Computed values

Formula  Space group  Case  Functional  Remark  Result
MgLaCaSbO6  P21, #4  -  r2SCANh  -  magnetic moment per atom 0.00 μB per atom
CePd2Ga3  P6/mmm  -  r2SCAN meta-GGA  the magnetic order is undecided  largest site-resolved magnetic moment 0.90 μB; magnetisation μ_0M 0.00 T; spin polarization ratio at the Fermi energy (absolute value) 0.00 %; lowest energy among non-FM spin configurations, referenced to FM -2 meV per magnetic atom
tin vanadium oxide SnV4O12  C2, #5  -  r2SCAN meta-GGA  -  ε_∞ 3.78; lowest Γ-point optical vibrational wavenumber 70 1/cm; highest Γ-point phonon frequency including LO–TO splitting 1075 1/cm
YHfCoAs2  P63mc  -  r2SCAN meta-GGA  -  incompressibility 121 GPa
Cu3VTe4  P-43m  -  r2SCAN's bands fitted to HSE06's (with spin-orbit coupling)  -  E_g used (HSE06+SOC) 1.14 eV
potassium terbium chloride K3TbCl6  P21/c, #14  -  r2SCAN meta-GGA  -  V/N 31.1 A^3/atom
Ta2Mo intermetallic  I4/mmm, #139  -  r2SCAN+rVV10  -  formation energy from the elements -0.16 eV/atom
tantalum manganese boride TaMn2B4  Immm, #71  pH: 7  a Pourbaix diagram (r2SCAN, with tabulated energies of ions and oxides)  -  thermodynamic driving force for aqueous decomposition at pH 7 and a potential of 1.23 V 6.03 eV/atom; dissolved plus gaseous atom fraction on an O- and H-free basis (pH = 7, E = 1.23 V) 57 %; volume of O-bearing solid corrosion products normalized to the volume of material consumed (pH 7, 1.23 V) 1.6
La4Mg3Rh2 intermetallic  P2/m, #10  -  r2SCAN meta-GGA  -  formation energy from the elements -0.45 eV/atom
Ti2BC  Cmcm, #63  -  r2SCAN meta-GGA  -  V/N 10.6 A^3/atom
Y5Ga3 intermetallic  P63/mcm, #193  (0001) surface plane  r2SCAN meta-GGA  -  E_surf 1.08 J m-2
ZnGeAsP  Cc  -  r2SCAN meta-GGA  -  V/N 21.2 A^3/atom
Ca4SeS3  Pm-3m, #221  -  HSE06 hybrid DFT  -  magnetic moment per atom 0.00 μB per atom
bismuth scandium sulfide BiScS3  R3c, #161  -  r2SCAN meta-GGA  -  optical dielectric constant calculated with r2SCAN 9.37
CaSiP2  I-42d, #122  -  r2SCAN with independent particles and HSE06's gap, at long wavelengths  -  independent-particle birefringence Δn in the long-wavelength limit 0.190; n(0) (IPA) 2.93
Sc6As5Se  C2/m, #12  -  r2SCAN meta-GGA  -  formation energy from the elements -1.67 eV/atom